Computed values

rutile VO2, uniaxial [110] strain of +1% by r2SCAN -> volume 10 Å^3/atom; vs experimental value: unstrained VO2 (P42/mnm): volume = 9.77 Å³/atom (diffraction)
Ga4InCuTe8 (P-42m, #111) by PET-OMAD-S (machine-learned potential) -> Voigt–Reuss–Hill shear modulus 19.29 GPa, E_Hill 48.53 GPa, elastic tensor component C11 51.67 GPa, elastic tensor component C12 28.47 GPa, elastic tensor component C13 23.57 GPa, elastic tensor component C33 47.07 GPa
AuAgF6 (P312) by r²SCAN-L -> ΔHf -1.1 eV/atom
AuCa3N (Pm-3m, #221), uniaxial [001] strain of -2.4% by PBEsol -> lowest zone-center optical phonon frequency (negative if imaginary) 72.98 cm^-1
BiCs2OF5 (I4mm, #107), using the Cs2VOF5 cell parameters by optB88-vdW -> calculated lowest direct bandgap 1.687 eV
CdLiP (P63mc, #186) by r2SCAN -> mh* (harmonic average over directions) 0.223 m_e
TlNb2 (I4/mmm, #139) by HSE06 -> θD from the mean sound velocity 332.2 K
rhombohedral CrLaO3 by r2SCAN (remark: not the ground state) -> maximum phonon frequency at Γ (simulation cell) 728.4 cm^-1, maximum local spin moment 2.515 μ_B; vs experimental value: CrLaO3 (orthorhombic perovskite, Pnma): ordered moment = 2.5 μB (for Cr, neutron diffraction)
CdZnS2 (P-4m2, #115) by PBEsol -> lattice thermal conductivity κ⊥ (normal to c) at 300 K 15.47 W/m-K, c-axis component of the lattice thermal conductivity tensor at 300 K 13.91 W/m-K, isotropic average of the lattice thermal conductivity tensor at 300 K in the absence of isotopic disorder 16.03 W/m-K
SrBa2SO6 (Fm-3m, #225) by r2SCAN -> electron effective mass m* 0.53 m_e
Ti2WNbC4 (P4mm) by PBEsol -> ΔHf -0.6 eV/atom
In3Te2 (C2/m, #12) by r2SCAN -> unit-cell edge length a 7.596 angstrom, lattice constant b 4.368 angstrom, c lattice constant 9.673 angstrom, theoretical density 6.431 g/cm³, mean distance to the closest neighbouring atom 3.081 angstrom, average distance from In to its 6 nearest neighbors 3.154 angstrom